DFT results

Crystal; Symmetry; Method; Remark; Calculated band gap [eV]; experiment
Ca2BiMnO6; Cmc21; DFT-HSE06; -; 3.03; -
ZrPd7; P4/mmm; DFT-r2SCAN; -; 0.00; -
Sr2Ca2Sb2O; I4/mmm; DFT-HSE06; -; 1.45; -
Ca3YIn4; Im-3m, #229; DFT-r2SCAN; -; 0.00; -
Cu2S; P43212; DD-RSH-CAM with spin-orbit coupling; -; 1.76; Cu2S (P21/c): band gap = 1.2 eV (p-type)
Ni3In4; C2/m, #12; DFT-r2SCAN; -; 0.00; -
La3RuIn; Cmcm, #63; DFT-r2SCAN; -; 0.00; -
CsCuHfSe3; Cmcm; DFT-r2SCAN; -; 0.64; band gap = 1.2 eV (powder, diffuse reflectance)
YGaN2; Pmc21; DFT-HSE06; -; 2.35; -
Ge3Te4; Fd-3m; DFT-HSE06; -; 0.00; -
laurionite (Pb(OH)Cl); -; DFT-HSE06; -; 4.44; -
K4MgCl6; Im-3m, #229; DFT-HSE06; -; 6.28; -
LiGeSbTe3; P3m1, #156; DFT-HSE06; -; 1.07; -
D-type Er2Si2O7; -; DFT-HSE06; 4f levels left out; 6.73; -
AgCdInSe3; Cm, #8; DFT-HSE06; -; 0.74; -
CuInGeSe4; I-4; DFT-HSE06; -; 1.73; CuInGeSe4 (tetragonal): band gap = 1.26 eV